DFT results

Within GGA-PBE, Ru2IrCuAl4 (Pmmm, no. 47) (+1.5% (100) biaxial strain) is found to have a density of states within about 0.2 eV of the Fermi energy of 0.279 states/eV per atom, an energy relative to the unstrained structure of 5.528 meV per atom and a mean in-plane stress (negative in compression) of 4.637 GPa.
Within MACE-MPA-0 (machine-learned potential), Rh3Si2 (P-3m1, no. 164) (+1% (0001) biaxial strain) (remark: without LO-TO splitting) is found to have an ω_max(Γ) of 323 cm-1.
Within GGA-PBEsol, zinc selenate (F-43m, no. 216) (remark: doubtful) is found to have a density of states within about 0.2 eV of the Fermi energy of 0.509 states/eV per atom.
Within GGA-PBEsol, Ge3S2Se (I4/mmm, no. 139) is found to have a min. optical phonon freq. at Γ (imag. as negative) of -95.63 cm-1.
WMoS6 (P4mm) was studied in GGA-PBEsol, where its crystal density equals 3.391 g/cm³, its mean distance to the closest neighbouring atom equals 2.206 Å, its length of lattice vector a equals 6.295 Å, its c-axis lattice parameter equals 5.834 Å and its mean first-shell distance at the S site equals 2.265 Å.
ε-Fe2N-type ditungsten carbide was studied in PW91, where its density of states within about 0.2 eV of the Fermi energy equals 0.576 states/eV per atom.
MgZn4O5 (R3m) was studied in AM05, where its cell volume per atom equals 12 A^3/atom.
Within GGA-PBE, Rb3Bi2 (C2/c, no. 15) is found to have a density of states within about 0.2 eV of the Fermi energy of 0.999 states/eV per atom.
Cr3Mn3Ir2 (P-6m2) was studied in GGA-PBEsol (remark: doubtful: it includes the strain energy of another functional's geometry), where its formation enthalpy equals -0.1 eV/atom.
Within PET-OMat-S (machine-learned potential), WMo7N8 (P-6m2) (+1.6% biaxial strain in the (0001) plane) is found to have an energy relative to the unstrained structure of 10.94 meV per atom and a mean in-plane stress (negative in compression) of 10.51 GPa.
NbV3O8 (P2/m, no. 10) was studied in GGA-PBEsol, where its theoretical E_g equals 0.0 eV.
Within GGA-PBEsol, In5GaP6 (P3m1, no. 156) is found to have a length of lattice vector a of 4.106 Å, a c-axis lattice parameter of 20.14 Å, a crystal density of 4.685 g/cm³, a mean distance to the closest neighbouring atom of 2.494 Å, a shortest bond length from Ga to its first coordination sphere of 2.354 Å and a maximum distance from Ga to its first-shell neighbors of 2.468 Å.
InS (P63/mmc) (on the lattice of InSe) was studied in PET-OMAD-S+D3(BJ) (machine-learned potential) (remark: without LO-TO splitting), where its ω_max(Γ) equals 271 cm-1. In experiments on unstrained InS (Pnnm), the highest zone-centre phonon is 317.6 cm⁻¹ (single crystal, 300 K, Raman scattering).
YSc2Al2N5 (R3m, no. 160) (+1.5% (10-10) biaxial strain) was studied in GGA-PBE, where its c-axis lattice parameter equals 38.96 Å, its crystal density equals 4.504 g/cm³, its mean distance to the closest neighbouring atom equals 2.181 Å, its shortest bond length from Sc to its first coordination sphere equals 2.233 Å, its maximum distance from Sc to its first-shell neighbors equals 2.270 Å and its strain perpendicular to the (10-10) plane equals -0.902 %.
Hg3SeTe2 (Imm2, no. 44) (lattice parameters set to Cd3SeTe2 values) was studied in GGA-PBEsol, where its min. optical phonon freq. at Γ (imag. as negative) equals 17.71 cm-1.
GaB3N3As (Pmm2) was studied in PBE+D3(BJ), where its formation enthalpy equals 0.1 eV/atom.
PbZn2PSb (P4mm, no. 99) (under an applied pressure of 3 GPa) was studied in GGA-PBE, where its theoretical E_g equals 0.0 eV.
Within GGA-PBE, MnCoPd (P3m1, no. 156) is found to have a crystal density of 8.960 g/cm³, a mean distance to the closest neighbouring atom of 2.547 Å, a length of lattice vector a of 4.203 Å, a c-axis lattice parameter of 2.668 Å and an average distance from the Pd site to its 14 nearest neighbors of 2.767 Å.
CaGaGeH (P3m1, no. 156) was studied in r²SCAN, where its m_h* (harmonic average over directions) equals 0.256 m_e.
ordered W0.5Mo0.5S2 (P-6m2, no. 187) (+0.5% (0001) biaxial strain) was studied in r2SCAN+rVV10, where its theoretical direct gap E_g,dir equals 1.526 eV. In the lab, unstrained W0.5Mo0.5S2 (alloy, 2H, P63/mmc) shows a smallest direct gap of 1.94 eV (80 K, reflectance spectroscopy).
Within GGA-PBE, CdTiSi2O7 (C2, no. 5) is found to have an average distance from the Ti site to its 6 nearest neighbors of 1.988 Å.
Within WC, CrAl2N3 (Pmmn, no. 59) (remark: not the ground state; doubtful) is found to have a density of states within about 0.4 eV of the Fermi energy of 0.327 states/eV per atom and a degree of spin polarisation around E_F of 51.86 %.
A 2D sheet of BiSbSe3 (biaxial in-plane strain ε = +1%) was studied in GGA-PBEsol, where its theoretical direct gap E_g,dir equals 0.979 eV.
NiAs-type niobium monosulfide was studied in vdW-DF2 (remark: doubtful: it relaxed to a cell whose proportions differ from the given one's by over 8%), where its cell volume per atom equals 18 A^3/atom. As measured, it has a volume of 15.42 Å³/atom (diffraction).